First-principles data

DFT-PBEsol run on rhombohedral CoO (R3m, #160), -1% (0001) biaxial strain finished: largest local spin magnetic moment μ_spin = 1.998 μB, E_strain = 1.691 meV/atom, mean in-plane stress σ∥ (positive = tensile) = -2.245 GPa; vs experiment: unstrained CoO (Fm-3m): ordered moment = 3.8 μB (for Co, bulk)
DFT-PBE run on CaMn2Ge2 (I4/mmm) finished: lattice parameter a = 3.998 Å, length of lattice vector c = 11.00 Å, crystal density = 5.576 g cm⁻³, average nearest-neighbour interatomic distance = 2.575 Å; vs experiment: a = 4.153, c = 10.864 Å (270 K, neutron powder diffraction)
PBEsol+U run on tetragonal TiHfSr2O6 (I4/m, #87) finished: mean atomic volume = 12.8 A^3/atom
DFT-PBEsol run on orthorhombic PbCs2O3 (Cmc21, #36), under 1 GPa finished: mean atomic volume = 21.7 A^3/atom
DFT-PBEsol run on orthorhombic Mo3VP4 (Pmm2, #25), ε_[001] = +1%, uniaxial finished: computed band gap = 0.00 eV
DFT-PBE run on tetragonal InTlAs2 (P4/mmm, #123) finished: heat of formation = 0.10 eV atom⁻¹
DFT-PBE run on tetragonal SnC3 (P-4m2, #115), ε_[001] = -0.8%, uniaxial finished: computed direct gap Eg,dir = 0.551 eV
MACE-MPA-0 (machine-learned potential) run on zinc-blende ScN (F-43m, #216) (remark: without LO-TO splitting) finished: maximum zone-center phonon frequency (no LO-TO splitting) = 442 cm-1; vs experiment: ScN (Fm-3m): highest zone-centre phonon = 340.7 cm⁻¹ (film, spectroscopic ellipsometry)
MACE-MPA-0 (machine-learned potential) run on ZrTi3O8 (P2) (remark: without LO-TO splitting) finished: maximum zone-center phonon frequency (no LO-TO splitting) = 781 cm-1
MACE-MPA-0 (machine-learned potential) run on DyZnTl (P63/mmc) finished: heat of formation = -0.32 eV atom⁻¹
DFT-PBE run on Sc2GaN3 (Immm) finished: mean atomic volume = 11.0 A^3/atom
PBE0@PBE run on zinc-blende NaCl finished: computed band gap = 6.91 eV; vs experiment: NaCl (Fm-3m): band gap = 8.5 eV
MACE-MPA-0 (machine-learned potential) run on trigonal Zr5Hf3N8 (P3m1, #156) finished: lowest ω_opt(Γ) (< 0 if imaginary) = 51.18 cm-1
DFT-PBE run on LiAlO2 (P3m1) finished: mean atomic volume = 10.3 A^3/atom; vs experiment: LiAlO2 (P41212): volume = 10.43 Å³/atom (345 K, diffraction)
DFT-PBEsol run on cubic PdFeMn6 (Pm-3, #200) (remark: not the ground state; doubtful: the average over energy may be far from the value at the Fermi level itself, and can even change the other way) finished: electronic density of states near the Fermi level (within about 0.2 eV) = 1.567 states/eV per atom
DFT-PBE run on tetragonal Mn2Bi2O3Se2 (I4/mmm, #139), ε_[100] = +3%, uniaxial (remark: not the ground state) finished: total magnetic moment per atom = 1.00 μB per atom
GFN1-xTB (tight binding) run on rock-salt TiN, ε_[001] = -2%, uniaxial (remark: without LO-TO splitting) finished: maximum zone-center phonon frequency (no LO-TO splitting) = 336 cm-1
PET-OMAD-S (machine-learned potential) run on monoclinic Ge3C (Cm, #8) finished: bulk modulus K = 101 GPa
MACE-MPA-0 (machine-learned potential) run on rhombohedral TiNb2HfSi4 (R3m, #160) finished: heat of formation = -0.38 eV atom⁻¹
DFT-PBEsol run on VOBr, sheet, both in-plane lattice constants changed by +2% finished: average nearest-neighbour interatomic distance = 2.156 Å, vertical height h between the lowest and highest atoms = 5.135 Å, minimum first-shell coordination distance d_min of V = 1.982 Å, longest V–neighbour distance in the first coordination sphere = 2.078 Å
DFT-PBEsol run on hexagonal Sr2Ag2AsPb (P-6m2, #187) finished: mean atomic volume = 26.6 A^3/atom
DFT (LDA) run on hexagonal WS2 (P63/mmc, #194), -3% (0001) biaxial strain finished: mean atomic volume = 16.3 A^3/atom; vs experiment: unstrained WS2 (P63/mmc): volume = 17.68 Å³/atom (diffraction)
r2SCAN+D3(BJ) run on Bi4SeS5, sheet (remark: doubtful) finished: ionization potential = 6.68 eV
Tersoff (force field) run on 21R-SiC, +4.5% strain along the [0001] axis, no transverse cell relaxation finished: E_strain = 33.55 meV/atom, uniaxial stress (tension positive) = 22.80 GPa